crystal & space group & system & functional & remark & theoretical VBM–CBM gap [eV] & expt. \\
\hline
ordered Ga$_{1.5}$Al$_{0.5}$O$_3$ & Cm & - & r2SCAN & - & 3.41 & Ga1.5Al0.5O3 (alloy, monoclinic beta, C2/m): band gap = 5.15 eV (film, XPS energy loss onset) \\
Pb2SSe & P4/nmm & - & rev-vdW-DF2 & doubtful & 0.33 & PbS0.5Se0.5 (alloy, Fm-3m): band gap = 0.33 eV (300 K) \\
ordered Si$_{0.5}$Ge$_{0.5}$ & P3m1 & - & GW (G0W0@PBE) & - & 0.79 & Si0.5Ge0.5 (alloy, amorphous): optical gap = 1.43 eV (film, hydrogenated a-Si,Ge:H, about 50 at.% Ge, magnetron sputtered, Tauc plot) \\
Pb$_2$BiNbO$_6$ & Pmm2 & at p = 6 GPa & HSE06@PBE & - & 1.88 & - \\